Rb7NaSi8 (Pa-3) / HSE06 hybrid DFT / computed least direct gap 2.34 eV / computed band gap with spin-orbit coupling 2.31 eV
C4H10N4O2 (P-1) / HSE06 hybrid DFT / computed least direct gap 6.58 eV / computed band gap with spin-orbit coupling 6.38 eV
Sc2CBr2 (P-3m1) / HSE06 hybrid DFT / computed least direct gap 2.01 eV / computed band gap with spin-orbit coupling 1.42 eV
Cs2Cu(SeO3)2 (C2/m) / HSE06 hybrid DFT / computed least direct gap 3.03 eV
K6Si2OS6 (P21/c) / HSE06 hybrid DFT / computed least direct gap 4.45 eV / computed band gap with spin-orbit coupling 4.45 eV
LiBSe3 (P-1) / HSE06 hybrid DFT / computed least direct gap 2.39 eV / computed band gap with spin-orbit coupling 2.30 eV
Ca3Mn2Cu2As4 (P-3m1) / HSE06 hybrid DFT / computed least direct gap 1.53 eV
BiCuW2O8 (P-1) / HSE06 hybrid DFT / computed least direct gap 2.44 eV / computed band gap with spin-orbit coupling 1.81 eV / computed least direct gap with spin-orbit coupling 1.81 eV [experiment: smallest direct gap 1.97 eV (triclinic, powder, steady-state photoluminescence)]
RbPuP2S7 (P2_1/c) / HSE06 hybrid DFT / computed least direct gap 3.18 eV
wilhelmkleinite (ZnFe2(AsO4)2(OH)2) / HSE06 hybrid DFT / computed least direct gap 4.15 eV
CuFeBr2Cl2 (P1) / HSE06 hybrid DFT / computed least direct gap 2.15 eV
NaLi2CrF6 (R3) / HSE06 hybrid DFT / computed least direct gap 6.02 eV